Computed values

MnP-type ZrTe (space group Pnma); r2SCAN; density: 7.333 g/cm3; average nearest-neighbor distance: 2.884 angstrom; a: 7.434 angstrom; cell parameter along the b axis: 3.811 angstrom; lattice constant c: 6.997 angstrom; avg. NN distance at the Zr site (8 neighbors): 3.045 angstrom [experiment: a = 7.391, b = 3.772, c = 6.943 Å (293 K, diffraction, on the paper's own axes)]
ordered TaMoS$_{3.5}$Se$_{0.5}$ (space group P3m1, trigonal); OFR2; DOS within ~0.4 eV of E$_{F}$: 0.491 states/eV per atom
Ba$_{2}$PI (space group R$\bar{3}$m, rhombohedral); GW (G₀W₀@PBE); calculated band-gap energy: 2.08 eV
CsHF (space group C2/m, monoclinic), at 3 GPa; r2SCAN; cell volume per atom: 19.3 Å3/atom
AlRhF$_{6}$ (space group R$\bar{3}$, rhombohedral), +1.5% uniaxial strain along [1-100]; PBEsol; static relative permittivity: 5.3
Ba$_{3}$Lu$_{2}$O$_{7}$ (space group I4/mmm, tetragonal), -1% biaxial strain in the (110) plane; r2SCAN; out-of-plane strain ε$_{⊥}$ for the (110) orientation: 0.769 %
Cu$_{2}$ZnSiS$_{3}$Se (space group Cm, monoclinic); PBEsol (remark: doubtful); static relative permittivity: 10.6
ZnCdS2 (space group P4/mmm); LDA (remark: doubtful: the cell and its end members may not have kept one structure); energy relative to the composition-weighted average of CdS and ZnS in their Fm$\bar{3}$m forms: 56.15 meV/atom